HSE06 hybrid DFT run on yttrium dichloride (YCl₂) (R3m, No. 160) finished: calculated band gap = 0.74 eV
HSE06 hybrid DFT run on ScVIr₂Sb₂ (Pmn2₁, No. 31) finished: calculated band gap = 0.93 eV
r2SCAN meta-GGA run on Sc2AgGa9 (P4/mmm) finished: calculated band gap = 0.00 eV
r2SCAN meta-GGA run on CaAg2In2 (P4/nmm) finished: calculated band gap = 0.00 eV
HSE06 hybrid DFT run on Ir₃Ga (Imm2, No. 44) finished: calculated band gap = 0.00 eV
r2SCAN+U run on ZnNiCrO(PO₄)₂ (Pnma, No. 62) finished: calculated band gap = 0.91 eV
HSE06 hybrid DFT run on BaLa₂(TeO₆)(O₂) (P1̄, No. 2) finished: calculated band gap = 4.26 eV
r2SCAN+rVV10 run on Tl₅AcTe₄ (C2/m, No. 12) finished: calculated band gap = 0.59 eV
r2SCAN meta-GGA run on Ta₄MoAs₄ (I4/m, No. 87) finished: calculated band gap = 0.00 eV
r2SCAN meta-GGA run on ZrIrPtCu (Pmmm, No. 47) finished: calculated band gap = 0.00 eV
HSE06 hybrid DFT run on GdAlO3 perovskite (Pnma) finished: calculated band gap = 6.83 eV; vs expt.: optical gap 7.08 eV (host exciton energy)
HSE06 hybrid DFT run on C₁₈H₁₄N₄ (P1̄, No. 2) finished: calculated band gap = 3.73 eV
HSE06 hybrid DFT run on BiIn2GaSe6 (C2/c) finished: calculated band gap = 1.84 eV
r2SCAN+rVV10 run on Na₄La₂Br₉ (P3̄c1, No. 165) finished: calculated band gap = 1.20 eV
HSE06 hybrid DFT run on Ba₂MnScTe₅ (Cmc2₁, No. 36) finished: calculated band gap = 0.00 eV
HSE06 hybrid DFT run on C₁₂H₂₀ (P1̄, No. 2) finished: calculated band gap = 5.03 eV
HSE06 hybrid DFT run on MgV₈O₂₀ (Pm, No. 6) finished: calculated band gap = 0.00 eV
r2SCAN meta-GGA run on Ni9CuGa2 (P4/mmm) finished: calculated band gap = 0.00 eV
HSE06 hybrid DFT run on C₂₂H₂₆O₆S (Amm2, No. 38) finished: calculated band gap = 3.82 eV
r2SCAN+rVV10 run on vanadium(V) fluoride (VF₅) (Pnma, No. 62) finished: calculated band gap = 3.27 eV
r2SCAN meta-GGA run on YMgPt (Pnma, No. 62) finished: calculated band gap = 0.00 eV
HSE06 hybrid DFT run on HfFeIrIn (F4̄3m, No. 216) finished: calculated band gap = 0.00 eV
HSE06 hybrid DFT run on CaLa₂Ta₂N₆ (I4/mmm, No. 139) finished: calculated band gap = 0.77 eV
HSE06 hybrid DFT run on La₂Cu₂GeSi (P6̄m2, No. 187) finished: calculated band gap = 0.00 eV